1. Mg<sub>2</sub>SSe (space group #156): DFT-PBE volume 24.9 Å³/atom
2. Bi<sub>2</sub>Sb<sub>2</sub>Se<sub>3</sub>Te<sub>3</sub> (space group #6): PET-OMAD-S+D3(BJ) (machine-learned potential) volume 28.0 Å³/atom
3. TiNiSi<sub>2</sub> (space group #31): DFT-PBE volume 13.1 Å³/atom
4. TiO2(B) (space group C2/m): DFT (LDA) volume 11.5 Å³/atom [lab value: TiO2 (P42/mnm): volume = 10.41 Å³/atom (diffraction)]
5. PtNiTe2 (space group P-3m1): DFT-PBE volume 20.4 Å³/atom
6. rock salt yttrium bismuthide (space group #225): MACE-MPA-0 (machine-learned potential) volume 32.0 Å³/atom
7. InBNP (space group P3m1): DFT-PBE volume 14.1 Å³/atom
8. Au<sub>2</sub>MgZnPt<sub>8</sub> (space group #8): PET-OMAD-S (machine-learned potential) volume 15.3 Å³/atom
9. Al<sub>2</sub>ZnO<sub>4</sub> spinel: MACE-MPA-0 (machine-learned potential) volume 9.8 Å³/atom [lab value: volume = 9.44 Å³/atom (diffraction)]
10. Bi<sub>4</sub>SeS<sub>4</sub>Te (space group #8): PET-OMat-S+D3(BJ) (machine-learned potential) volume 27.4 Å³/atom
11. FeSi-type ruthenium monosilicide (space group #198): DFT-PBEsol volume 12.9 Å³/atom
12. Pd<sub>4</sub>AgCuIn<sub>2</sub> (space group #6): DFT-PBEsol volume 15.6 Å³/atom
13. cubic perovskite BTO: SevenNet-l3i5+D3(BJ) (machine-learned potential) volume 12.9 Å³/atom [lab value: volume = 12.87 Å³/atom (diffraction)]
14. MgZn<sub>2</sub>Cd<sub>3</sub>O<sub>6</sub> (space group #5): SevenNet-0+D3(BJ) (machine-learned potential) volume 14.2 Å³/atom
15. MoGe2 (space group Pnma): DFT-PBEsol volume 15.5 Å³/atom [lab value: volume = 15.65 Å³/atom (diffraction)]
16. Al2PAs (space group R3m): SevenNet-0 (machine-learned potential) volume 22.1 Å³/atom
17. Si3GeO8 (space group C2): rigid-ion Morse (force field) volume 14.5 Å³/atom
18. MgHg<sub>3</sub>Te<sub>4</sub> (space group #121): SevenNet-l3i5 (machine-learned potential) volume 36.4 Å³/atom
19. Ta2NbGe6 (space group C222): DFT-PBE volume 16.4 Å³/atom
20. K<sub>4</sub>AgAuSb<sub>2</sub> (space group #12): DFT-PBE volume 35.0 Å³/atom
21. CaHCl (space group P63/mmc): PET-MAD-S 1.6 (machine-learned potential) volume 17.0 Å³/atom [lab value: CaHCl (P4/nmm): volume = 16.96 Å³/atom (diffraction)]
22. TaW<sub>3</sub>Mo<sub>2</sub> (space group #38): DFT-r2SCAN volume 16.2 Å³/atom
23. TaCo<sub>2</sub>Cu (space group #156): DFT-PBEsol volume 12.8 Å³/atom
24. Ta<sub>2</sub>Nb<sub>2</sub>As<sub>4</sub>Sb<sub>3</sub>P (space group #8): DFT-PBEsol volume 19.0 Å³/atom
25. arsenopyrite-type cobalt diantimonide: PET-OMat-S (machine-learned potential) volume 20.4 Å³/atom
26. Ta<sub>4</sub>Nb<sub>2</sub>CN<sub>2</sub> (space group #5): DFT-r2SCAN volume 13.5 Å³/atom
27. As<sub>2</sub>S<sub>2</sub>Se (space group #109): r2SCAN+D3(BJ) volume 28.8 Å³/atom
28. Ga<sub>3</sub>NAs<sub>2</sub> (space group #156): PET-OMAD-S (machine-learned potential) volume 18.7 Å³/atom
29. Si<sub>6</sub>C<sub>5</sub>Sn (space group #25): DFT-r2SCAN volume 12.1 Å³/atom
30. spinel Y<sub>2</sub>MgS<sub>4</sub> (space group #227): rev-vdW-DF2 volume 24.4 Å³/atom
31. YTiGe (space group #129): PET-OMat-S (machine-learned potential) volume 21.1 Å³/atom [lab value: volume = 20.85 Å³/atom (diffraction)]
32. cubic perovskite BZO: DFT-PBE volume 15.1 Å³/atom [lab value: volume = 14.73 Å³/atom (diffraction)]